- Li6NiV2F18 [C2/m]: PBE+U volume 12 Å^3/atom
- Ti2PbSrO6 [P4mm], P4mm order with 67% unlike pairs: MACE-MPA-0 (machine-learned potential) volume 13 Å^3/atom
- Al3AsSb2 [Imm2], -1% biaxial strain in the (001) plane: PBE computed bandgap energy 1.0 eV
- RuBiO3 [R3c], +1.6% biaxial strain in the (0001) plane: LDA volume 12 Å^3/atom
- VAs2 [P6222]: revTPSS volume 15 Å^3/atom
- clinopyroxene TiNaSi2O6, -1.5% uniaxial strain along [100]: MACE-MPA-0 (machine-learned potential) volume 11 Å^3/atom; vs lab value: unstrained TiNaSi2O6 (C2/c): volume 10.93 Å³/atom (200 K, diffraction)
- Au5As [R32]: SevenNet-l3i5 (machine-learned potential) formation energy 0.1 eV per atom
- Sn2HfN4 [Pm]: HSE06@PBE computed bandgap energy 1.6 eV